compound, space group, case, functional, remark, computed E_g (direct) [eV], experiment
ordered Cd0.6Hg0.4Te(100) surface, I-4m2, 9.2 Å film, GGA-PBEsol, -, 0.926, -
CdCl2-type CdBr2, R-3m, "sheet, 3 layers", LDA, -, 2.719, bulk CdBr2 (R-3m): band gap 4.47 eV
ordered Hf0.5Zr0.5O2, P21/c, -, HSE06@PBE, -, 5.686, -
ordered In0.5Ga0.5N, R-3m, -, WC, -, 0.599, "In0.5Ga0.5N (alloy, wurtzite, P63mc): band gap 1.75 eV (film, 295 K, optical absorption)"
AlN3Sc2(110) surface, I4/mmm, 11.0 Å film, LDA, -, 0.600, -
cristobalite-type GeO2(001) surface, P41212, 9.0 Å film, PBE0@PBE, -, 4.812, "bulk GeO2 (rutile, P42/mnm): band gap 4.6 eV"
H-LaBO3, P21/m, "(010) surface, 7.7 Å film", PBE+D4, -, 3.648, -
SSeSn, P3m1, -, PBE0@PBE, -, 2.249, -
BaSrZn2O2S2, Amm2, "(010) surface, 3.9 Å film", r²SCAN, -, 3.115, -
PtSeSn(001) surface, P213, 12.7 Å film, HSE06, -, 0.954, -
ordered AlTe0.25Se0.375S0.375, Cm, "sheet, 1 layer", vdW-DF-C09, -, 1.376, -
Ga3S2Se, C2/m, "sheet, 2 layers", r2SCAN+rVV10, -, 2.221, -
AsGa3Sb2(010) surface, Imm2, 19.0 Å film, GGA-PBEsol, -, 0.269, -
BaF4Sn, P4/nmm, "sheet, 1 layer", r2SCAN+rVV10, -, 4.942, -
O3I, P-1, "sheet, 2 layers", PBE+D3(BJ), -, 1.866, -
HfO4Si(010) surface, Cmmm, 9.8 Å film, GGA-PBE, -, 1.135, -
GeSb2Te4(0001) surface, R-3m, 12.9 Å film, GGA-PBEsol, doubtful, 0.384, -
AsSSbTe2, R3m, -, GLLB-SC, -, 0.513, -
ordered Zr0.5Ti0.5O2(100) surface, I-4m2, 7.8 Å film, HSEsol, -, 4.862, "bulk Zr0.5Ti0.5O2 (alloy, Pbcn): band gap 3.65 eV (diffuse reflectance at room temperature)"
AlGa2P2Sb(11-20) surface, P3m1, 8.1 Å film, GGA-PBE, -, 1.275, -
ordered Hg0.5Zn0.5S0.5Se0.5(11-20) surface, P3m1, 8.0 Å film, HSEsol, -, 2.131, -
Se2SnZn, R3m, "sheet, 3 layers", PBE+D3(BJ), doubtful: the gap is so narrow that the bands may be crossed or inverted, 0.385, -
CdI2-type PtSe2, -, "sheet, 3 layers", rev-vdW-DF2, doubtful: the gap is so narrow that the bands may be crossed or inverted, 0.726, -
ordered In0.25Al0.75N(010) surface, Cm, 6.4 Å film, LDA, -, 1.812, -
BN, P-6m2, "sheet, 3 layers", HSE06, -, 5.926, "BN (hexagonal (layered), P63/mmc): smallest direct gap 6.42 eV (film, 300 K, photocurrent excitation spectroscopy)"
AlGaNP(010) surface, Cm, 8.7 Å film, HSE06@PBE, -, 1.656, -
GeSb2Se4, R3m, "sheet, 1 layer", HSEsol, -, 0.605, -
SiGeO4, P-421m, "(100) surface, 4.4 Å film", PBE+D3(BJ), -, 3.707, -
AlAsPTl(11-20) surface, P3m1, 6.2 Å film, PBE0@PBE, -, 2.467, -
ordered Cd0.5Hg0.5Te, -, "(11-20) film, about 9 Å thick ({110} on the underlying cubic axes)", GGA-PBEsol, -, 0.926, -
rock-salt OZn(001) surface, Fm-3m, 10.7 Å film, GGA-PBE, -, 2.303, bulk OZn (P63mc): band gap 3.4 eV (298 K)
NiS, P42/mmc, "(101) surface, 8.5 Å film", HSE06, -, 1.500, -